Simulation summary

HSE gives AgAlTe2 (I-42d) (at 4.5 GPa) a calculated E$_g$^dir of 2.417 eV. In experiments on AgAlTe2 (I-42d) at ambient pressure, the band gap is 2.35 eV.
B1WC predicts that Ba3SrMg2Si4O14 (Cm) has a calculated E$_g$^dir of 6.204 eV.
HSE predicts that H2CdF4 (C2/m) has a calculated E$_g$^dir of 6.775 eV and a hole conductivity effective mass (directional harmonic mean) of 2.408 m0.
HSE06+D3 gives MoS2 (P-6m2) (-1.5% biaxial strain in the (0001) plane) a calculated E$_g$^dir of 2.467 eV, a total energy per atom referenced to zero strain of 7.991 meV/atom and a ⟨σ$_∥$⟩ (tension positive) of -4.707 GPa.
PBE0@PBE gives SnMg$_2$F$_6$ (P$\bar{6}$2m) (uniaxial [0001] strain of -0.5%) a calculated E$_g$^dir of 6.146 eV.
HSE predicts that CdZn2SeTe2 (P3m1) has a calculated E$_g$^dir of 1.025 eV.
HSEsol gives KO$_2$I (C2/c) a calculated E$_g$^dir of 2.430 eV and a median of the energy distribution of optical transitions of 8.392 eV.
HSE06@PBE predicts that CdSnO2 (Pmn21) has a calculated E$_g$^dir of 1.608 eV.
LDA predicts that BeSc2SiN4 (I-42m) has a calculated E$_g$^dir of 2.398 eV.
r²SCAN gives a 2D form of ScAlCl$_6$ (ε$_{biax}$ = +0.75% in plane) a calculated E$_g$^dir of 4.355 eV.
GGA-PBEsol gives ordered Hf$_{0.5}$Zr$_{0.5}$SnS$_4$ (C2/m) (biaxially strained by +1.2% in the (001) plane) a calculated E$_g$^dir of 0.227 eV.
TASK predicts that ordered GaTe$_{0.5}$Se$_{0.5}$ (P6$_3$mc) (biaxially strained by -0.8% in the (0001) plane) has a calculated E$_g$^dir of 1.777 eV. Experimentally, GaTe0.5Se0.5 (alloy, monoclinic, C2/m) has a band gap of 1.8 eV (nanostructure, photoluminescence).
LDA (VWN) gives ordered Ba$_{0.25}$Ca$_{0.75}$Te (Cmmm) a calculated E$_g$^dir of 1.411 eV.
HSE predicts that Au$_3$Bi$_3$Te$_5$Se (Cm) (using the In$_3$Bi$_3$Te$_5$Se cell parameters) has a calculated E$_g$^dir of 1.293 eV.
PBEsol+D3(BJ) gives CF4 (Cmc21) (at 2 GPa) a calculated E$_g$^dir of 9.656 eV.
HISS predicts that LaScO$_3$ (P2/c) (using the LaLuO$_3$ cell parameters) has a calculated E$_g$^dir of 5.728 eV. In experiments on unstrained LaScO3 (Pnma), the band gap is 6.0 eV (onset of optical conductivity).
SCC-DFTB+LJ (tight binding) predicts that C$_4$H$_6$ (C2/m) (biaxially strained by -1.5% in the (001) plane) has a calculated E$_g$^dir of 6.920 eV.
r2SCAN+D4 gives Li$_4$CdN$_2$ (C2/m) a calculated E$_g$^dir of 1.712 eV.
AK13 gives RbCaH$_3$ (Pm$\bar{3}$m) (biaxially strained by +0.8% in the (001) plane) a calculated E$_g$^dir of 6.012 eV.
r²SCAN predicts that NiBaO2 (Cmcm) (+2.4% equibiaxial strain in (100), other strain components zero) has a calculated E$_g$^dir of 1.029 eV.
DD-RSH-CAM predicts that BiSeBr (P21/m) (on the lattice of BiSeCl) has a calculated E$_g$^dir of 2.245 eV. Measurements on BiSeBr (Pnma) find a smallest direct gap of 1.54 eV (film, room-temperature photoluminescence peak).
M08-SO predicts that ordered Hf$_{0.25}$Zr$_{0.75}$SSe (P3m1) has a calculated E$_g$^dir of 3.573 eV.
DD-RSH-CAM predicts that C$_6$Al$_2$Cl$_{10}$N$_2$S$_4$ (P$\bar{1}$) has a calculated E$_g$^dir of 2.410 eV.
HSE gives InSbS2 (R3m) (+1.5% biaxial strain in the (0001) plane, other dimensions held) a calculated E$_g$^dir of 0.950 eV and a hole conductivity effective mass (directional harmonic mean) of 0.518 m0.
r2SCAN0 gives Mg$_6$SeS$_2$Te$_3$ (P31m) (biaxially strained by +0.5% in the (0001) plane) a calculated E$_g$^dir of 3.481 eV.
PBEsol+D3(BJ) gives ordered CdSi$_{0.5}$Ge$_{0.5}$P$_{1.5}$As$_{0.5}$ (P1) a calculated E$_g$^dir of 1.130 eV.
GGA-PBEsol gives brownmillerite Sr$_2$In$_2$O$_5$ a calculated E$_g$^dir of 0.979 eV.
r2SCANh gives AlGaO$_3$ (C2/c) a calculated E$_g$^dir of 4.864 eV. Experiment gives AlGaO3 (alloy, R-3c) a band gap of 6.45 eV (film, XPS energy-loss onset).
BLYP gives ordered Ba$_{0.5}$Sr$_{0.5}$ZrO$_3$ (R3m) (20 GPa) (remark: doubtful: the cell's symmetry or starting geometry may have kept it from a lower structure) a calculated E$_g$^dir of 3.618 eV.
SCAN0 predicts that AlSbSe (Cm) has a calculated E$_g$^dir of 3.002 eV.
GW (G0W0 from HSE06) predicts that Mg$_3$La$_2$O$_6$ (R3m) has a calculated E$_g$^dir of 3.026 eV.
M11 predicts that AgCd$_2$AlSe$_4$ (Cm) has a calculated E$_g$^dir of 5.953 eV.